First-principles data

[r2SCAN] Co1 Mn1 Sn1 Ti1 (F4̄3m), +3% equibiaxial strain in (001): lowest zone-centre optic mode frequency (negative when imaginary) = 202.0 1/cm
[HLE17] ordered In₀.₇₅Ga₀.₂₅P (Amm2): computed bandgap energy = 1.1 eV; vs experiment: In0.75Ga0.25P (P63mc): band gap 1.6 eV (nanostructure, 10 K, photoluminescence assigned to band-to-band emission)
[r2SCAN] Sn5S2Te3 (Cm), +2% biaxial strain in the (001) plane, other dimensions held (remark: without LO-TO splitting): highest-frequency Γ mode without LO–TO splitting = 226 1/cm
[HSE06] B4 Co2 La1 Ru2 Y1 (C222): V/N = 14 Å3/atom
[HSE06] Ag1 In1 Mg2 Se4 (I4̄2m): computed bandgap energy = 2.2 eV
[PBEsol] Cs2CaCl2I2 (I4/mmm): V/N = 39 Å3/atom
[PBEsol] Nb1 Ta2 (I4/mmm): elastic constant C13 = 159.4 GPa, elastic constant C33 = 288.7 GPa, elastic constant C44 = 60.20 GPa, Poisson's ratio νH in the Hill approximation = 0.359, isotropic aggregate VP = 4.458 km s⁻¹, transverse elastic wave velocity in the polycrystal = 2.091 km s⁻¹
[optB86b-vdW] Cu2 Pt3 (R3̄m): enthalpy of formation = -0.1 eV per atom
[PBEsol] Cu1 Li5 O4 (C2/m), -1.5% equibiaxial strain in (100): strain energy = 2.123 meV/atom, mean in-plane stress σ∥ (positive = tensile) = -2.466 GPa
[HSE06] Cs1 Li2 Sb1 (R3̄m): computed smallest direct gap = 1.223 eV
[HISS] C3 Nb1 Ta4 Ti1 (P3m1): computed bandgap energy = 0.0 eV
[PBEsol] Br6 La1 Rb3 (C2/m) (remark: without LO-TO splitting): highest-frequency Γ mode without LO–TO splitting = 164 1/cm